DFT results

BiGeSbTe₄ [R3m], two-dimensional crystal, 1 layer by rev-vdW-DF2 (remark: doubtful) => electron affinity 4.45 eV
GeSe2 [I-42d], (110) surface, 12.8 Å film by HSE06 hybrid DFT => calculated smallest direct gap 2.394 eV; vs experiment: bulk GeSe2 (P21/c): band gap 2.5 eV (crystalline)
MoTaW₁₂ [P1̄] by DFT (PBEsol) => longitudinal speed of sound in a polycrystal 5.235 km/s, transverse speed of sound in a polycrystal 2.822 km/s, elastic Debye temperature 374.0 K
MoSe₃TeW [P3m1], neutral Se on the Mo site, 24-atom cell, from the pure elements by rev-vdW-DF2 => formation energy 4.64 eV
AgAlCo₄Ti₂ (100) [Cmmm], 9.1 Å film by DFT (PBEsol) => mean distance to the nearest neighbour 2.439 Å, distance between the film's outermost nuclei 8.157 Å, shortest distance between two atoms 2.345 Å
body-centered cubic sodium by r2SCAN meta-GGA => bulk modulus 8 GPa; vs experiment: bulk modulus 6.8 GPa (experimental value quoted from Kittel's table)
B2 TiZn [Pm-3m], (110) surface, 13.1 Å film by r2SCAN meta-GGA => work function 4.71 eV
CHfNNb [R3m], neutral Nb on the Hf site, 28-atom cell, from the pure elements by PET-MAD-S 1.6 (machine-learned potential) => formation energy 1.19 eV
FeNiS₂Tl (100) [I4̄m2], 3.7 Å film by DFT (PBE) (remark: not the ground state) => net magnetic moment 0.45 μB/atom
Ag₃H₄LiPt₂ [C2] by DFT (PBEsol) (remark: doubtful) => mean distance from Li to its nearest neighbour 2.115 Å
Co₂HfSi₂W [Pmc2₁] by AM05 => density of states within about 0.4 eV of the Fermi level 0.529 states/eV per atom
ScS (scandium monosulfide) [Immm], Zr atom occupying a Sc lattice site, under -0.75% of biaxial strain in the (110) plane, 25% Zr by DFT (PBEsol) => density of states within about 0.4 eV of the Fermi level 0.535 states/eV per atom